At the PET-OMAD-S (machine-learned potential) level, VHf2CN2 [P3m1] (remark: without LO-TO splitting) shows a top zone-centre optical mode of 641 cm^-1.
At the MACE-MPA-0 (machine-learned potential) level, sphalerite zinc(II) selenide (-1% uniaxial strain along [111]) shows a mean atomic volume of 23.6 Å³/atom. When unstrained ZnSe (F-43m) is measured, the volume is 22.76 Å³/atom (diffraction).
According to r2SCAN, KTaO3 [Cmcm] has a mean atomic volume of 20.0 Å³/atom. Experiment gives KTaO3 (Pm-3m) a volume of 12.69 Å³/atom (298 K, diffraction).
At the SevenNet-0 (machine-learned potential) level, LiAg3 [I4/mmm] (+1.5% biaxial strain in the (001) plane, other dimensions held) shows a strain energy of 3.047 meV atom⁻¹ and an average in-plane normal stress (+ tensile, − compressive) of 1.797 GPa.
At the PBE level, Ga2Mn3V3N2 [P-4m2] (-0.5% biaxial strain in the (110) plane) shows an out-of-plane strain ε_⊥ for the (110) orientation of 0.444 %.
According to r2SCAN, bcc Fe [Im-3m] has a mean atomic volume of 11.7 Å³/atom. When Fe (Im-3m) is measured, the volume is 11.76 Å³/atom (298 K, diffraction).
At the LDA level, TaScMg2 [Pmm2] (+2.4% biaxial strain in the (001) plane, other dimensions held) shows a density of states within about 0.2 eV of the Fermi energy of 0.907 states/eV per atom, a strain energy of 11.68 meV atom⁻¹ and an average in-plane normal stress (+ tensile, − compressive) of 3.876 GPa.
At the PBE+D3(BJ) level, cuprous aluminum chloride (CuAlCl4) [P2/m] (remark: doubtful) shows a direction-averaged hole mass m_h (harmonic mean) of 4.711 m_e.
At the PBEsol level, TiSe2O6 [P2_1/c] (-0.8% biaxial strain in the (001) plane) shows a mean atomic volume of 14.0 Å³/atom. Measurements on unstrained TiSe2O6 (P21/c) find a volume of 13.75 Å³/atom (diffraction).
According to HSE06@PBE, In3Ga4AlSe8 [P3m1] (+2% uniaxial strain along [1-100], other dimensions held) has a calculated energy band gap of 1.10 eV.
According to PBEsol, Ga4ZnMgO8 [F-43m] has a formation energy of -2.04 eV per atom.
According to LAK, Ge2SnSiO8 [Pmmm] (remark: doubtful: it includes the strain energy of another functional's geometry) has a formation energy of -2.03 eV per atom.